DFT results

Task: estimate the MACE-MPA-0 (machine-learned potential) result for orthorhombic silicon diselenide in Fdd2.
Answer: volume 31.1 Å³ per atom
As measured, SiSe2 (Ibam) has a volume of 28.25 Å³/atom (diffraction).

Q: What does CHGNet 0.3.0+D3(BJ) (machine-learned potential) give for Sc3Al2N5 in R-3m (+1% biaxial strain in the (0001) plane)?
A: The volume is 10.1 Å³ per atom.

Q: What does PET-OMAD-S (machine-learned potential) give for CaLiBi in I4/mmm?
A: The volume is 26.8 Å³ per atom.

Task: estimate the SG4 result for orthorhombic Cu$_2$SiS$_3$ in Cmc2$_1$ (-2% uniaxial strain along [100]).
Answer: volume 16.9 Å³ per atom

Q: What does DFT-HSE06 give for monoclinic SnGe$_6$C in Cm?
A: The volume is 20.9 Å³ per atom.

Q: What does vdW-DF3-opt1 give for RuRhGa2 in P4/mmm?
A: The volume is 13.5 Å³ per atom.

Q: What does DFT-PBEsol give for tetragonal CdZnGeSe$_4$ in I$\bar{4}$ (+1.2% uniaxial strain along [100])?
A: The volume is 24.8 Å³ per atom.

Task: estimate the DFT-PBEsol result for rhombohedral AlCu$_3$ in R$\bar{3}$m.
Answer: volume 12.0 Å³ per atom

Q: What does DFT-r2SCAN give for cubic ordered Zr$_3$Sn$_{0.5}$Si$_{0.5}$ in Pm$\bar{3}$?
A: The volume is 21.2 Å³ per atom.

Task: estimate the DFT-PBEsol result for NaZnP in P4/nmm.
Answer: volume 18.3 Å³ per atom

Q: What does PET-OMat-S (machine-learned potential) give for tetragonal Ti6CoCuRh4 intermetallic in No. 139?
A: The volume is 14.6 Å³ per atom.

Q: What does mBEEF give for tetragonal PdFeOTe in P4/nmm (at 1.5 GPa) (remark: doubtful: it relaxed to a cell whose proportions differ from the given one's by over 8%)?
A: The volume is 16.8 Å³ per atom.

Q: What does DFT-r2SCAN give for tetragonal TiWCu in P4/nmm?
A: The volume is 14.6 Å³ per atom.

Task: estimate the PET-OMAD-S (machine-learned potential) result for rhombohedral TiTa$_4$ in R$\bar{3}$m (-2.4% biaxial strain in the (0001) plane).
Answer: volume 17.1 Å³ per atom

Task: estimate the DFT (LDA) result for tetragonal CsSrP in P4/nmm.
Answer: volume 35.9 Å³ per atom

Q: What does DFT-HSE06 give for monoclinic YSc$_4$InN$_6$ in Pm?
A: The volume is 12.0 Å³ per atom.

Q: What does DFT-r2SCAN give for orthorhombic TaNbCo in Fmmm?
A: The volume is 15.4 Å³ per atom.

Task: estimate the DFT-PBEsol result for orthorhombic TiPt$_2$ in Immm.
Answer: volume 15.0 Å³ per atom

Q: What does PET-OMat-S (machine-learned potential) give for rhombohedral Cd$_5$Sn$_3$Se$_8$ in R$\bar{3}$m (-1.5% biaxial strain in the (0001) plane)?
A: The volume is 24.9 Å³ per atom.

Q: What does DFT-HSE06 give for tetragonal BePbZn$_2$S$_4$ in I$\bar{4}$2m?
A: The volume is 21.0 Å³ per atom.

Q: What does r2SCAN+D3(BJ) give for triclinic MgCdHgSeTe$_2$ in P1?
A: The volume is 31.8 Å³ per atom.

Task: estimate the WC result for trigonal WTaAl$_{10}$ in P312.
Answer: volume 15.6 Å³ per atom

Task: estimate the DFT-HSE06 result for orthorhombic CuBiZrS$_4$ in Imma (at 0.5 GPa).
Answer: volume 22.4 Å³ per atom

Task: estimate the r2SCAN0 result for monoclinic Cs$_2$NiPdCoS$_4$ in C2/m.
Answer: volume 25.5 Å³ per atom

Q: What does DFT (LDA) give for cubic Al$_2$RuCu in Fm$\bar{3}$m?
A: The volume is 12.8 Å³ per atom.

Task: estimate the DFT-r2SCAN result for orthorhombic Ti$_2$IrSi$_2$ in Immm.
Answer: volume 14.7 Å³ per atom

Task: estimate the DFT (LDA) result for trigonal Ru$_3$Si$_2$ in P$\bar{3}$m1.
Answer: volume 13.5 Å³ per atom

Q: What does DFT-r2SCAN give for tetragonal CuAu$_2$In in P4/mmm?
A: The volume is 17.0 Å³ per atom.

Q: What does SCAN+rVV10 give for tetragonal bismuth oxyselenide in I4/mmm (-3% biaxial strain in the (110) plane)?
A: The volume is 17.6 Å³ per atom.
When unstrained Bi2O2Se (I4/mmm) is measured, the volume is 18.49 Å³/atom (diffraction).

Q: What does DFT-PBEsol give for Pt3Ni3Ge2Si in P-62m?
A: The volume is 13.1 Å³ per atom.

Q: What does r2SCAN+rVV10 give for monoclinic CoPtNi$_4$ in P2/m?
A: The volume is 11.4 Å³ per atom.

Task: estimate the DFT-r2SCAN result for tetragonal AgBiF$_4$ in P4/mmm.
Answer: volume 15.2 Å³ per atom